{"compound": "Cd3HgSTe3", "space_group": "P3m1, No. 156", "method": "DFT (PBEsol)", "mean atomic volume [Å^3/atom]": 31.8}
{"compound": "CsScSe2", "space_group": "R-3m, No. 166", "method": "vdW-DF", "mean atomic volume [Å^3/atom]": 30.8}
{"compound": "BrO4P3", "space_group": "P4/mmm, No. 123", "method": "DFT (PBEsol)", "mean atomic volume [Å^3/atom]": 12.0}
{"compound": "Hf2Zr2S3Se5", "space_group": "P3m1", "system": "+1.5% biaxial strain in the (0001) plane", "method": "rVV10", "mean atomic volume [Å^3/atom]": 25.3}
{"compound": "CdMgSe2", "space_group": "Pmn21, No. 31", "method": "r2SCAN meta-GGA", "mean atomic volume [Å^3/atom]": 25.5}
{"compound": "CsPbI3 (cesium lead iodide)", "space_group": "I4/mcm, No. 140", "method": "SG4", "mean atomic volume [Å^3/atom]": 47.7, "expt.": "CsPbI3 (Pnma): volume 44.39 Å³/atom (293 K, diffraction)"}
{"compound": "Zn3S2Se", "space_group": "R3m", "system": "+3% biaxial strain in the (0001) plane", "method": "r2SCAN meta-GGA", "mean atomic volume [Å^3/atom]": 21.5}
{"compound": "AsBi3S2Se4", "space_group": "Cm, No. 8", "method": "r²SCAN+D3(BJ)", "mean atomic volume [Å^3/atom]": 26.8}
{"compound": "MgS5Se3Zn7", "space_group": "P3m1, No. 156", "method": "DFT (PBEsol)", "mean atomic volume [Å^3/atom]": 20.7}
{"compound": "ClO3Tl", "space_group": "R3m, No. 160", "method": "r2SCAN meta-GGA", "mean atomic volume [Å^3/atom]": 16.9}
{"compound": "Ag4SSe3Sn2Te2", "space_group": "P1, No. 1", "method": "r²SCAN0", "mean atomic volume [Å^3/atom]": 29.0}
{"compound": "Ta2W2Ti", "space_group": "C2/m", "method": "HSE03+SOC", "mean atomic volume [Å^3/atom]": 16.8}
{"compound": "A15 Mo3Si", "space_group": "Pm-3n", "method": "r2SCAN meta-GGA", "mean atomic volume [Å^3/atom]": 14.6, "expt.": "volume 14.58 Å³/atom (diffraction)"}
{"compound": "famatinite-type AsCu3Se4", "method": "HSE06 hybrid DFT", "mean atomic volume [Å^3/atom]": 21.6}
{"compound": "NaK2P", "space_group": "Fm-3m", "method": "r²SCAN+D3(BJ)", "mean atomic volume [Å^3/atom]": 28.2}
{"compound": "CaLaPd", "space_group": "I4mm, No. 107", "method": "rMS-RPBEl", "mean atomic volume [Å^3/atom]": 30.6}
{"compound": "AuO2Sc", "space_group": "R-3m, No. 166", "system": "+2% biaxial strain parallel to (0001)", "method": "MACE-MPA-0+D3(BJ) (machine-learned potential)", "mean atomic volume [Å^3/atom]": 14.2}
{"compound": "Al3As3GaSb", "space_group": "Cm, No. 8", "system": "-1.5% biaxial strain parallel to (100)", "method": "r2SCAN meta-GGA", "mean atomic volume [Å^3/atom]": 23.8}
{"compound": "BaSnF6", "space_group": "R-3m", "method": "DFT (PBEsol)", "mean atomic volume [Å^3/atom]": 15.0}
{"compound": "LaSiZn", "space_group": "P-6m2, No. 187", "system": "+3% biaxial strain parallel to (0001)", "method": "r2SCAN meta-GGA", "mean atomic volume [Å^3/atom]": 23.6}
{"compound": "antiferrodistortive strontium titanate", "method": "MS-B86bl", "mean atomic volume [Å^3/atom]": 12.3, "expt.": "volume 11.84 Å³/atom (diffraction)"}
{"compound": "Al3As2GaN2", "space_group": "Cmm2, No. 35", "method": "DFT (PBEsol)", "mean atomic volume [Å^3/atom]": 15.8}
{"compound": "Hg2In3Na3Te8", "space_group": "P-4, No. 81", "method": "r2SCAN meta-GGA", "mean atomic volume [Å^3/atom]": 37.6}
{"compound": "SbNO", "space_group": "Cc", "method": "r2SCAN meta-GGA", "mean atomic volume [Å^3/atom]": 20.2}
{"compound": "Al3RhS6", "space_group": "R-3, No. 148", "method": "r2SCAN meta-GGA", "mean atomic volume [Å^3/atom]": 17.5}
{"compound": "Ga2S2Se", "space_group": "Cc, No. 9", "method": "DFT (PBEsol)", "mean atomic volume [Å^3/atom]": 22.6}
{"compound": "AgCaO2", "space_group": "C2/m, No. 12", "method": "DFT-LDA", "mean atomic volume [Å^3/atom]": 12.6}
{"compound": "Na2CdThTe4", "space_group": "P2/m", "method": "DFT (PBEsol)", "mean atomic volume [Å^3/atom]": 31.2}
{"compound": "CdHgSe4Zn2", "space_group": "Cm, No. 8", "system": "-1% [100] uniaxial strain", "method": "Stillinger-Weber (force field)", "mean atomic volume [Å^3/atom]": 25.1}
{"compound": "L12-ordered CrPt3", "system": "-1.5% biaxial strain parallel to (001)", "method": "BEEF-vdW", "mean atomic volume [Å^3/atom]": 15.0, "expt.": "unstrained CrPt3 (Pm-3m): volume 14.52 Å³/atom (diffraction)"}
{"compound": "tetragonal copper cadmium germanium selenide", "method": "HSE06 hybrid DFT", "mean atomic volume [Å^3/atom]": 23.4}
{"compound": "Mo2TaTi", "space_group": "F-43m, No. 216", "method": "r²SCAN+SOC", "mean atomic volume [Å^3/atom]": 16.2}